Calculated properties

When WC-type niobium nitride (under uniaxial strain of +1% in the [0001] direction) is calculated with DFT-LDA, the wavenumber of the lowest-lying optical phonon at the Brillouin zone centre (negative if imaginary) is 527.1 cm^-1.
We ran PBEsol+U on titanium orthosilicate (#5) (remark: doubtful) and found that its harmonic average of the effective mass of holes over crystal directions is 1.706 m0.
When ReWMo2O12 (#107) (under uniaxial strain of -1.2% in the [001] direction) is calculated with SCAN, the theoretical bandgap is 0.00 eV.
We ran DFT-LDA on W3NbS4Te4 (P3m1) (+2.4% biaxial strain in the (0001) plane) (remark: doubtful) and found that its electronic DOS in a window of about ±0.4 eV centered on the Fermi energy is 0.244 states/eV per atom.
When PdNi3GeSi (#51) (P = 1.5 GPa) is calculated with PET-OMat-S (machine-learned potential), the average volume per atom is 12.4 Å³ per atom.
We ran HSE06+D3(BJ) on SnGe2SiO8 (#44) and found that its theoretical bandgap is 3.64 eV.
When zinc-blende InP (F-43m) (-0.5% biaxial strain in the (001) plane) is calculated with MACE-MPA-0 (machine-learned potential), the E_strained − E_unstrained is 0.336 meV atom⁻¹ and the average in-plane stress (σxx + σyy)/2 (tensile > 0) is -0.406 GPa.
We ran DFT (PBEsol) on VCuI2H (P2/m) (on the lattice of VCuI2F) and found that its largest atomic spin magnetic moment is 1.951 μB.
We ran rev-vdW-DF2 on TlSbPF (#160) (under uniaxial strain of -0.75% in the [1-100] direction) and found that its mean transverse strain ε_trans is 0.382 %.
When Sr2FeAlO5 (Ima2) is calculated with PBE+U, the formation energy from the elements is -2.90 eV per atom.
We ran DFT (PBE) on Be4MnZn (#216) and found that its formation energy from the elements is -0.06 eV per atom.
We ran PET-OMAD-S (machine-learned potential) on BeGeCTe (#24) (under uniaxial strain of -1.6% in the [100] direction) and found that its E_strained − E_unstrained is 1.163 meV atom⁻¹ and its axial stress under uniaxial loading (tensile positive) is -1.358 GPa.
When pyrochlore Hg2Ni2OF6 is calculated with PBE+U, the formation energy from the elements is -1.91 eV per atom.
When La2SO6 (#15) ((010) biaxial strain, ε = -0.8%) is calculated with DFT (PBE), the a is 14.35 Å, the b is 4.351 Å, the c is 8.379 Å, the density ρ is 5.391 g cm⁻³, the mean nearest-neighbour distance is 1.891 Å and the distance from oxygen to the closest atom in its first coordination shell is 1.484 Å. In the lab, La2SO6 (C2/c) shows a = 14.349, b = 4.285, c = 8.386 Å (powder, neutron and X-ray diffraction, on the paper's own axes). In the lab, unstrained La2SO6 (C2/c) shows a density of 5.56 g/cm³ (directly measured density, not X-ray).
We ran DFT (PBE) on NbAg (#221) and found that its formation energy from the elements is 0.53 eV per atom.
We ran SCAN on Pt4MgPb (#187) (P = 10 GPa) and found that its electronic DOS in a window of about ±0.2 eV centered on the Fermi energy is 0.357 states/eV per atom.
When Pb2TiRuO6 (#87) is calculated with PBE+rVV10L, the average volume per atom is 12.3 Å³ per atom.
We ran r2SCAN meta-GGA on KLaSn2O6 (#123) ((001) biaxial strain, ε = +2.4%) and found that its relative change in the (001) interplanar spacing is -1.332 %.
When Al2AsBi (#156) is calculated with DFT (PBE), the wavenumber of the lowest-lying optical phonon at the Brillouin zone centre (negative if imaginary) is 42.80 cm^-1.
We ran RPBE on CaPbZr2O6 (#38) and found that its harmonic average of the effective mass of holes over crystal directions is 0.697 m0.
We ran MACE-MPA-0+D3(BJ) (machine-learned potential) on InAlO3 (#8) and found that its isotropic shear modulus μ (Hill approximation) is 46.37 GPa, its VRH Young's modulus is 127.2 GPa, its Voigt-Reuss-Hill Poisson ratio ν_VRH is 0.372, its longitudinal wave velocity of the polycrystalline aggregate is 6.444 km/s, its S-wave velocity of the polycrystalline material is 2.909 km/s and its Debye temperature from elastic constants is 432.6 K.
When YNbO4 (P2/c) is calculated with SevenNet-l3i5 (machine-learned potential), the wavenumber of the lowest-lying optical phonon at the Brillouin zone centre (negative if imaginary) is 123.0 cm^-1.
When PtCu5 (#164) is calculated with DFT (PBEsol), the electronic DOS in a window of about ±0.2 eV centered on the Fermi energy is 0.332 states/eV per atom.
When Cu2PbZrSe4 (Pm) is calculated with PET-OMat-S (machine-learned potential), the formation energy from the elements is -0.63 eV per atom.